## cuprite dicopper oxide, -1.5% uniaxial strain parallel to [110]
rev-vdW-DF2 results
computed band gap: 0.59 eV
measured: unstrained Cu2O (cuprite, Pn-3m): band gap 2.17 eV

## CsPdBr₃ (space group C2/m, no. 12), under biaxial strain of +3% in the (100) plane
PBEsol results
computed band gap: 1.26 eV

## V2TaSi2 (space group P4/mbm)
HSE06 results
computed band gap: 0.00 eV

## Nb₂TiMo (space group C2/m, no. 12)
HSE06 results
computed band gap: 0.00 eV

## Mg₂CdZnO₄ (space group P-42m, no. 111)
DSH results
computed band gap: 4.39 eV

## fluorite cerium(IV) oxide, [001]–[110] shear strain: +4.5%
PBEsol results
computed band gap: 1.95 eV
measured: unstrained CeO2 (fluorite, Fm-3m): band gap 3.2 eV (single crystal, UV-visible absorption)

## Ca3MgCuAg (space group I4/mmm)
PBEsol results
computed band gap: 0.00 eV

## roquesite (copper indium sulfide), under biaxial strain of +1% in the (001) plane
GW (G0W0 from HSE06) results
computed band gap: 1.00 eV
measured: unstrained CuInS2 (I-42d): band gap 1.55 eV (bulk)